At the r²SCAN+D4 level, Rb3SeO4H (space group P-43m) shows a reciprocal of the direction-averaged inverse hole effective mass of 1.001 mₑ. According to hybrid DFT (HSE06), Au2RhHf (space group P4/mmm) has a Debye temperature (elastic) of 228.8 K. According to hybrid DFT (HSE06), GaRh3 (space group Pm-3m) has an E_form of -0.4 eV/atom. As measured, TiN (Fm-3m) has a volume of 9.49 Å³/atom (diffraction). At the DFT (r2SCAN) level, osbornite (titanium(III) nitride) shows a mean atomic volume of 9 Å^3/atom. At the r²SCAN+D3(BJ) level, GaSe2 (space group P-1) shows a mean atomic volume of 26 Å^3/atom. At the DFT (r2SCAN) level, TaNbBi2 (space group Pmm2) (-2% biaxial strain in the (010) plane) shows an E_strain of 6.113 meV/atom and an average in-plane stress (tensile positive) of -2.315 GPa. According to hybrid DFT (HSE06), Sn2SrCs2Se2S2 (space group C2/m) has an E_form of -1.2 eV/atom. At the SevenNet-l3i5 (machine-learned potential) level, Ag2CuTaTe4 (space group P-42m) shows a bulk modulus K of 15 GPa. According to PET-OMAD-S (machine-learned potential), CdK4As2 (space group R-3m) has a bulk modulus K of 15 GPa. As measured, CuInS2 (I-42d) has a formation enthalpy of -221.7 kJ/mol. According to DFT (PBEsol), chalcopyrite copper indium disulfide (space group I-42d) has an E_form of -0.5 eV/atom. Measurements on KNa2Sb (Fm-3m) find a band gap of 1.0 eV (cubic, AlCu2Mn type, p-type). According to WC, KNa2Sb (space group Fm-3m) has a calculated direct band gap of 0.774 eV. According to r²SCAN+D4, AlBNP (space group Pmm2) (-3% biaxial strain in the (010) plane) has a density of states within about 0.2 eV of the Fermi energy of 0.145 states/eV per atom and an average in-plane stress (tensile positive) of -6.755 GPa.